* AlLuSe$_3$ [P2$_1$/m]: r²SCAN+rVV10 theoretical density 5.36 g/cm³, energy relative to competing phases 44 meV/atom, energy of cohesion 4.79 eV atom⁻¹
* Rb4Na2Pd3H6 [I4/mmm]: hybrid DFT (HSE06) calculated smallest valence-to-conduction band separation at the same k-point 1.69 eV
* Na$_2$PdSe$_2$ [Cmc2$_1$]: DFT (r2SCAN) theoretical density 4.58 g/cm³, energy relative to competing phases -38 meV/atom, energy of cohesion 3.21 eV atom⁻¹
* orthorhombic ClNaO$_4$: hybrid DFT (HSE06) calculated band gap E$_g$ 7.88 eV
* Fe$_2$OsSi [F$\bar{4}$3m]: DFT (r2SCAN) V/N 12.2 Å^3/atom
* CoCuTe$_4$ [P2$_1$/c]: r²SCAN+rVV10 theoretical density 7.88 g/cm³, energy relative to competing phases 13 meV/atom, energy of cohesion 3.27 eV atom⁻¹, DOS at E$_F$ 0.25 per eV per atom
* CuGeMn [F$\bar{4}$3m]: DFT (r2SCAN) theoretical density 6.50 g/cm³, energy of cohesion 3.66 eV atom⁻¹, DOS at E$_F$ 0.198 per eV per atom
* N$_6$Sr [Fddd], compare: mixture: RPBE against the same mixture ΔE$_{RPBE}$ vs. competing-phase mixture 110 meV/atom
* ORa [P6$_3$/mmc]: DFT (r2SCAN) formation energy from the elements -2.52 eV atom⁻¹
* As$_4$Ba$_3$Li$_4$ [Immm]: hybrid DFT (HSE06) calculated smallest valence-to-conduction band separation at the same k-point 0.66 eV, theoretical density 4.62 g/cm³, energy relative to competing phases -4 meV/atom
* Cu$_2$Gd$_2$In [P4/mbm]: DFT (r2SCAN) theoretical density 8.56 g/cm³, energy relative to competing phases -23 meV/atom, energy of cohesion 4.03 eV atom⁻¹, DOS at E$_F$ 0.48 per eV per atom
* Ce$_6$CoSi$_3$ [Immm]: DFT (r2SCAN) V/N 24.5 Å^3/atom
* MgNb2Ni3Sn3 [I-4m2]: DFT (r2SCAN) V/N 18.0 Å^3/atom
* Mn$_2$O$_4$Sr [Ama2]: r²SCAN+U+rVV10 total magnetic moment per atom 0.00 μB per atom
* O$_7$Sc$_2$Zr$_2$ [Cm]: hybrid DFT (HSE06) calculated smallest valence-to-conduction band separation at the same k-point 5.49 eV
* C$_2$NaO$_6$Sc [R$\bar{3}$], nonmagnetic calculation: DFT (r2SCAN) incompressibility 62 GPa
* KBaPt2P2 [P21]: DFT (PBE) V/N 23.5 Å^3/atom
* BiBr$_6$Rb$_3$ [R3]: r²SCAN+rVV10 total magnetic moment per atom 0.00 μB per atom
* H$_5$RhSr$_2$ [P4/nmm]: an optimally tuned hybrid (PBE-based, with a spin-orbit correction) calculated E$_g$,dir − E$_g$,fund (OT hybrid functional) 0.00 eV
* CaCl$_6$Fe$_2$ [P$\bar{3}$1m]: DFT (r2SCAN) V/N 23.1 Å^3/atom
* Na2C2O4 [P21/c]: DFT (r2SCAN) theoretical density 2.39 g/cm³, energy relative to competing phases 18 meV/atom, energy of cohesion 5.24 eV atom⁻¹
* CsMnSb [P4/nmm]: DFT (PBE) maximum on-site magnetic moment 3.94 Bohr magnetons, saturation magnetization 0.00 T, energy of the lowest non-ferromagnetic order relative to the ferromagnetic state -318.7 meV per magnetic atom [experimental value: ordered moment = 4.31 μB (powder, for Mn, 10 K, neutron diffraction)]
* CaLiN [F$\bar{4}$3m]: DFT (r2SCAN) formation energy from the elements -0.74 eV atom⁻¹ [experimental value: CaLiN (Pnma): formation enthalpy = -217 kJ/mol (powder, high-temperature oxide melt drop solution calorimetry)]
* Nb$_2$O$_6$Sr [Pmm2]: hybrid DFT (HSE06) V/N 13.7 Å^3/atom [experimental value: Nb2O6Sr (P21/c): volume = 13.18 Å³/atom (diffraction)]
* Cl$_2$·H$_2$O [P2$_1$]: r²SCAN+D4 calculated band gap E$_g$ 3.01 eV
* Al$_2$BaPt$_3$ [P6/mmm]: DFT (PBE) V/N 19.4 Å^3/atom
* F$_6$SiTl$_2$ [Fm$\bar{3}$m]: r²SCAN+rVV10 (remark: without LO-TO splitting) highest Γ-point phonon frequency 715 1/cm [experimental value: highest zone-centre phonon = 690 cm⁻¹ (powder, ATR infrared spectroscopy)]
* Cs2NaVO4 [P21/m]: DFT (PBE) theoretical density 4.13 g/cm³, energy relative to competing phases -42 meV/atom, energy of cohesion 4.73 eV atom⁻¹
* TlTaSe3 [C2221]: r²SCAN+rVV10 formation energy from the elements -0.72 eV atom⁻¹
* PaNi2B2C [I4/mmm], compare: mixture: RPBE bandgap computed using the RPBE functional 0.00 eV
* KMn$_2$NaO$_4$ [P2$_1$]: r²SCAN+U+rVV10 formation energy from the elements -1.96 eV atom⁻¹
* AsPdSc [P$\bar{6}$2m]: DFT (r2SCAN) shear modulus 55.5 GPa, elastic modulus (E) 146 GPa